DFT results

- AgAlNiTi (space group F-43m): HSE06 hybrid DFT lowest ω_opt(Γ) (< 0 if imaginary) 163.2 cm^-1
- BaCr2O5 (space group Pmmn): PBEsol+DMFT largest long-lived d-shell local moment in the paramagnetic state 1.922 μ_B, largest instantaneous d-shell magnetic moment 2.291 μ_B
- Sb2SeY3 (space group Immm): PET-OMAD-S (machine-learned potential) formation energy -1.44 eV per atom
- Ca2N4SrTe (space group Pmn21): vdW-DF2 formation energy -0.74 eV per atom
- C5H10N10O2 (space group P-1): r²SCAN+D3(BJ)-ATM (remark: doubtful) effective mass of electrons 6.40 m_0
- Au2CdSe4Si (space group Pmn21): DFT (PBEsol) effective mass of electrons 0.27 m_0
- ordered Ti2MnRh2AuAl1.5Ga0.5 (space group Fmm2), -3% uniaxial deformation along [010]: r2SCAN meta-GGA calculated E_gap 0.00 eV
- AlHf3 (space group Pm-3n): SG4 lowest ω_opt(Γ) (< 0 if imaginary) 81.39 cm^-1
- Cd2Ni3Pt3 (space group Pmmm): r2SCAN meta-GGA K0 181 GPa
- Co2Mg4NiRhSb4 (space group I222): DFT (PBEsol) magnetic moment per atom 0.14 Bohr magnetons per atom
- MoRuSi (space group P-6m2), at the lattice parameters of MoRuGe: MACE-MPA-0 (machine-learned potential) Voigt–Reuss–Hill shear modulus 52.56 GPa, aggregate Young's modulus Y (VRH) 145.4 GPa, C11 299.5 GPa, C12 212.0 GPa, C13 117.4 GPa, C33 379.6 GPa
- CoMn (space group P4/mmm): RPA@PBEsol (remark: not the ground state; doubtful: it includes the strain energy of another functional's geometry) formation energy 0.10 eV per atom
- Ce2Li2O2STe (space group Imma): MACE-MPA-0 (machine-learned potential) lowest ω_opt(Γ) (< 0 if imaginary) 59.39 cm^-1
- Ba5Hf4O13 (space group I4/mmm): HSE06 hybrid DFT calculated E_gap 5.14 eV
- O6Pb2SrTi (space group P4mm): MACE-MPA-0 (machine-learned potential) (remark: doubtful: it relaxed to a cell whose proportions differ from the given one's by over 8%) lowest ω_opt(Γ) (< 0 if imaginary) -48.45 cm^-1
- Cd3SeTe2 (space group P-3m1): DFT (PBEsol) formation energy -0.32 eV per atom
- ordered In0.6Ga0.4P0.8As0.2 (space group I-4m2): r2SCAN meta-GGA effective mass of electrons 0.08 m_0
- ordered LaTa0.5Nb0.5O4 (space group P2): r2SCAN meta-GGA calculated E_gap 3.96 eV
- CdI2-type hafnium diselenide, +3% uniaxial deformation along [0001]: rev-vdW-DF2 effective mass of electrons 0.41 m_0
- AgCl6Sr (space group R-3m): DFT-LDA (remark: doubtful: it relaxed to a cell whose proportions differ from the given one's by over 8%) lowest ω_opt(Γ) (< 0 if imaginary) -49.70 cm^-1
- ordered Hf0.125Zr0.125Ti0.75N (space group Fmmm): revTPSS average DOS within approximately ±0.4 eV of the Fermi level 0.399 states/eV per atom
- YPd2In3 (space group P6/mmm): PET-OMAD-S (machine-learned potential) K0 99 GPa
- C3H6N8 (space group P-1), external pressure of 1 GPa: DFT-LDA (remark: doubtful) hole effective mass mh* harmonically averaged over directions 2.954 m_0
- Sc3Ge4 (space group Cmcm): MACE-MPA-0 (machine-learned potential) lowest ω_opt(Γ) (< 0 if imaginary) 57.49 cm^-1
- ordered BaZnGe0.5Sn0.5 (space group P-6m2), -3% uniaxial deformation along [0001]: DFT (PBEsol) (remark: doubtful) strain-induced change in total energy 4.581 meV/atom
- Al2NiSr (space group Cmcm): DFT (PBEsol) lowest ω_opt(Γ) (< 0 if imaginary) 83.03 cm^-1
- CrCuGa2Ir2Ti2 (space group P-4m2), P-4m2 site ordering, fraction of unlike pairs = 67%: MACE-MPA-0 (machine-learned potential) relative energy vs. the P-4m2 ordering with 100% heteroatomic pairs 93.33 meV/atom
- HfO2 (hafnium oxide) (space group Pbcn), -1.5% uniaxial deformation along [001]: SevenNet-0 (machine-learned potential) mean atomic volume 12.3 A^3/atom [measured: unstrained HfO2 (P21/c): volume = 11.53 Å³/atom (diffraction)]
- FeWO4 (space group P-1), on the lattice of CuWO4: BLYP magnetic moment per atom 0.67 Bohr magnetons per atom
- Al5As4Bi3Ga2 (space group R3m), at the lattice parameters of Ga2Al5P4Bi3: DFT (PBEsol) C33 131.4 GPa, C44 23.07 GPa, Poisson's ratio from the Hill-averaged bulk and shear moduli 0.330, speed of sound (longitudinal, polycrystalline) 4.355 km/s, transverse elastic wave velocity in the polycrystal 2.192 km/s, Debye characteristic temperature from elastic data 251.1 K
- Pt4PdNi5 (space group P4/mmm): DFT (PBEsol) lowest ω_opt(Γ) (< 0 if imaginary) 49.70 cm^-1
- Cd2OTe (space group I-42d), -0.75% biaxial strain parallel to (100): DFT (PBEsol) calculated E_gap 0.00 eV